When VNbS4 (Cmmm) is calculated with DFT (r2SCAN), the average DOS within approximately ±0.4 eV of the Fermi level is 0.634 states/eV per atom. When a nanosheet of WMoSe4 (C2/m) (layer count 3) is calculated with PBE+D3(BJ), the energy of cleavage is 0.59 J m-2. When Si7Ge (P-43m) is calculated with Tersoff (force field), the transverse elastic wave velocity in the polycrystal is 4.391 km s⁻¹ and the Debye temperature derived from elastic moduli is 532.7 K. We ran DFT-PBE on CsCl-type ScRu (remark: doubtful: it includes the strain energy of another functional's geometry) and found that its formation enthalpy is -0.49 eV atom⁻¹. As measured, ScRu (Pm-3m) has a formation enthalpy of -89 kJ/mol, or -0.4612 eV/atom (powder, direct synthesis calorimetry).